Simulation summary

Q: What does GAM give for Cu<sub>3</sub>AsCl<sub>3</sub> [Pm]?
A: The computed electronic band gap is 0.00 eV.

Q: What does vdW-DF2 give for ordered Cd<sub>0.75</sub>Zn<sub>0.25</sub>S<sub>0.25</sub>Te<sub>0.25</sub>Se<sub>0.5</sub> [Amm2]?
A: The bulk elastic modulus is 37 GPa.

Q: What does DFT (PBEsol) give for α-niobium dioxide [I4<sub>1</sub>/a] (biaxially strained by -0.5% in the (001) plane)?
A: The computed direct band gap is 0.547 eV.

Q: What does AM05 give for Cr<sub>2</sub>Co<sub>5</sub>Ni [I4/mmm]?
A: The magnetic moment is 0.42 μB/atom.

Q: What does r2SCAN meta-GGA give for PtNi [P2<sub>1</sub>3] (remark: doubtful: the cell is unstable against strain in DFT)?
A: The G<sub>H</sub> is 14.90 GPa, the VRH-averaged elastic modulus E is 43.63 GPa, the second-order elastic constant C<sub>11</sub> is 217.4 GPa, the second-order elastic constant C<sub>12</sub> is 193.1 GPa, the second-order elastic constant C<sub>44</sub> is 17.08 GPa and the Poisson's ratio ν<sub>H</sub> in the Hill approximation is 0.464.

Q: What does DFT (PBEsol) give for Sr<sub>4</sub>Bi<sub>2</sub>S [I4/mmm]?
A: The Debye temperature derived from elastic moduli is 195.6 K and the m<sub>h</sub>* (harmonic average over directions) is 0.123 m0.

Q: What does DFT (PBEsol) give for Ca<sub>3</sub>HfTiO<sub>7</sub> [I4mm]?
A: The formation energy is -3.23 eV/atom.

Task: estimate the HSE06 hybrid DFT result for NaAuS<sub>2</sub> [C2/m] (lattice fixed to that of NaAuSe<sub>2</sub>) (remark: doubtful).
Answer: computed direct band gap 1.614 eV

Q: What does DFT-LDA give for LiCa<sub>4</sub>TaNb<sub>2</sub>O<sub>12</sub> [I4/mmm]?
A: The computed electronic band gap is 2.26 eV.

Task: estimate the HSE06 hybrid DFT result for TiZnAl [P6<sub>3</sub>/mmc] (-1% strain applied along the [1-100] axis).
Answer: computed electronic band gap 0.00 eV

Q: What does DFT (PBEsol) give for sodium yttrium oxide (NaYO<sub>2</sub>) [R-3m]?
A: The CBM effective mass is 0.41 m0.

Task: estimate the r2SCAN+rVV10 result for BaCaMnO<sub>4</sub> [I4mm] (+1.5% strain applied along the [001] axis) (remark: doubtful).
Answer: m<sub>h</sub>* (harmonic average over directions) 1.392 m0

Q: What does PET-OMAD-S (machine-learned potential) give for Mo<sub>2</sub>Al<sub>3</sub> [I4/mmm] (at p = 1.5 GPa)?
A: The cell volume per atom is 15.0 Å³ per atom.

Task: estimate the HSE06@PBE result for CdHgZn2Te4 [Cm] (+1% biaxial strain in the (001) plane, other dimensions held).
Answer: computed direct band gap 0.994 eV

Task: estimate the HSE06 hybrid DFT result for Sr<sub>2</sub>Ca<sub>2</sub>Sb<sub>2</sub>S [I4/mmm].
Answer: computed electronic band gap 1.39 eV

Task: estimate the r2SCAN meta-GGA result for Zr2Nb2Si3 [C2/m].
Answer: average nearest-neighbor distance at the 6-coordinate Si site 2.568 Å

Task: estimate the PET-MAD-S 1.6 (machine-learned potential) result for Zn<sub>6</sub>S<sub>3</sub>SeTe<sub>2</sub> [Cm].
Answer: bulk elastic modulus 61 GPa

Task: estimate the PET-OMat-S (machine-learned potential) result for TaRhPtZn [I-4m2].
Answer: bulk elastic modulus 215 GPa

Q: What does DFT (PBEsol) give for Au<sub>5</sub>Zn<sub>3</sub> [P4/mmm] (at p = 20 GPa)?
A: The near-Fermi-level density of states (DOS, window half-width ≈ 0.2 eV) is 0.222 states/eV per atom.

Q: What does DFT (PBEsol) give for Al<sub>7</sub>As<sub>4</sub>Sb<sub>3</sub> [R3] (+1.6% strain applied along the [0001] axis)?
A: The m<sub>h</sub>* (harmonic average over directions) is 0.207 m0, the energy difference ΔE with respect to the unstrained lattice is 2.130 meV/atom and the uniaxial normal stress (compression negative) is 1.712 GPa.

Q: What does DFT-LDA give for Ba<sub>2</sub>ZrPbO<sub>6</sub> [P4/mmm]?
A: The CBM effective mass is 0.21 m0.

Task: estimate the vdW-DF-cx result for TiMo<sub>3</sub>Se<sub>6</sub>Te<sub>2</sub> [Imm2] (at p = 2 GPa).
Answer: computed electronic band gap 0.00 eV

Task: estimate the PBEsol+SOC result for V2Ir3Zn [P4/mmm].
Answer: near-Fermi-level density of states (DOS, window half-width ≈ 0.2 eV) 0.929 states/eV per atom

Q: What does r2SCAN+D3(BJ) give for C<sub>6</sub>H<sub>8</sub>N<sub>2</sub>O<sub>2</sub> [P2<sub>1</sub>/c] (biaxially strained by +1.2% in the (001) plane)?
A: The m<sub>h</sub>* (harmonic average over directions) is 2.896 m0.

Task: estimate the DFT (PBEsol) result for Co<sub>6</sub>CdHg<sub>2</sub>Si<sub>3</sub> [Cmmm].
Answer: softest optical mode frequency at q = 0 (negative if unstable) 84.17 1/cm

Task: estimate the AM05 result for Hf2Co3Si4 [P-3m1].
Answer: near-Fermi-level density of states (DOS, window half-width ≈ 0.2 eV) 0.709 states/eV per atom

Q: What does PET-MAD-S 1.6+D3(BJ) (machine-learned potential) give for ordered HgSn<sub>0.5</sub>Si<sub>0.5</sub>P<sub>2</sub> [Ama2]?
A: The cell volume per atom is 22.9 Å³ per atom.

Q: What does HSE06 hybrid DFT give for ZrPt<sub>2</sub>Cu [I4/mmm]?
A: The computed electronic band gap is 0.00 eV.

Task: estimate the HSE06 hybrid DFT result for ordered MnSi<sub>0.5</sub>Ge<sub>0.5</sub> [P2<sub>1</sub>] (biaxially strained by -0.8% in the (001) plane).
Answer: magnetic moment 1.18 μB/atom
Experimentally, unstrained MnSi0.5Ge0.5 (alloy, B20 cubic chiral, P213) has a saturation moment per atom of 0.5 μB (high-field magnetization).

Q: What does r2SCAN meta-GGA give for Sn3GeSi8 [Cm] (-2.25% uniaxial strain along [001])?
A: The near-Fermi-level density of states (DOS, window half-width ≈ 0.4 eV) is 0.081 states/eV per atom, the energy difference ΔE with respect to the unstrained lattice is 4.443 meV/atom and the uniaxial normal stress (compression negative) is -2.452 GPa.

Task: estimate the r2SCAN+D3(BJ) result for BiAsSe2Te [R-3m].
Answer: m<sub>h</sub>* (harmonic average over directions) 0.429 m0

Task: estimate the HSE06+BSE result for Li<sub>5</sub>HCl<sub>4</sub> [I4/mmm] (+1% strain applied along the [110] axis).
Answer: binding energy E<sub>b</sub> of the lowest-energy direct exciton 1.131 eV, energy of the lowest optically active exciton 4.720 eV and refractive index at 589 nm including excitonic effects 1.910